Calculated properties

According to HSE06, Si substituting for Ge (site 1 of 3) in Rh5Ge7 in I4mm (1 in 21) has a density of states within about 0.4 eV of the Fermi level of 0.318 states/eV per atom.
According to GGA-PBEsol, ordered Zr0.5Ti0.5As in P6_3mc has a bulk modulus of 129 GPa.
At the r²SCAN level, Cl at the Se position (next to 6 Pb) in Pb4S3Se2Sn in Cm (site fraction 1/6) shows a lattice constant a of 14.06 Å, a lattice constant b of 4.263 Å, a lattice constant c of 10.57 Å, a mean distance from the doped site to its 6 nearest neighbours of 3.164 Å and a change in volume per atom of 0.074 %.
According to SOGGA11, Sn at the Ga position (site 3 of 4) in ordered In0.2Ga0.8P0.8As0.2 in Cm (site fraction 1/12) (remark: doubtful: it includes the strain energy of another functional's geometry) has a substitution energy of 1.28 eV.
At the GGA-PBEsol level, Br at the F position in F3Rh in Fd-3m (site fraction 1/24) (remark: doubtful: two programs disagree under PBEsol) shows a substitution energy of 1.54 eV.
At the HSE06 level, a (100)-oriented surface of Ni3Rh in Pmmn (t_film = 8.2 Å) shows a calculated band gap of 0.00 eV.
At the mBJ level, LiNbO3-type LiO3Ta shows a calculated widest gap near the Fermi level of 5.084 eV and a calculated gap between filled and empty levels of 5.084 eV. When it is measured, the band gap is 4.7 eV.
According to HSE06, RbBS2 in R-3c has a lattice constant a of 16.04 Å, a lattice constant c of 9.160 Å, a density of 2.349 g/cm³, a mean distance to the nearest neighbour of 2.188 Å and a shortest distance between two atoms of 1.769 Å. Measurements on RbBS2 (R-3c) find a = 15.813, c = 8.804 Å (diffraction).